Computed values

| crystal | symmetry | system | functional | remark | result | lab value |
|---|---|---|---|---|---|---|
| Ba-Au-Al compound BaAu2Al2 | #129 | under 2 GPa pressure | r²SCAN | - | volume 22.1 Å3/atom | - |
| cesium rubidium sodium arsenide CsRbNaAs | #186 | under 4 GPa pressure | LDA | doubtful | harmonic average of the effective mass of holes over crystal directions 3.579 m_e | - |
| InGaB2N4 | #156 | - | LDA | - | softest optical mode frequency at q = 0 (negative if unstable) 72.36 cm⁻¹ | - |
| silver manganese gallium selenide Ag2MnGaSe4 | #39 | - | HSE06 | - | largest local spin magnetic moment μ_spin 4.332 μB | - |
| Ti-Co-Ru-Al compound Ti3Co3RuAl | #20 | - | PBEsol | - | longest Co–X distance (X = first-shell neighbor) 3.005 angstrom | - |
| Ba4SiGe3 | #8 | - | PBEsol | - | bulk modulus B_0 34 GPa | - |
| cesium rhodium hydride Cs3RhH6 | #225 | - | r²SCAN | - | volume 18.9 Å3/atom | - |
| Nb-Ir compound NbIr | #123 | +2% strain applied along the [001] axis | r²SCAN | - | cell parameter a 2.842 angstrom; lattice parameter c 3.953 angstrom; theoretical density 14.83 g cm⁻³; avg. NN distance r_NN 2.819 angstrom; minimum first-shell coordination distance d_min of Nb 2.819 angstrom; longest Nb–X distance (X = first-shell neighbor) 2.842 angstrom | unstrained NbIr (L1_0, P4/mmm): density 15.2 g/cm³; unstrained NbIr (P4/mmm): a = 2.848, c = 3.863 Å (diffraction) |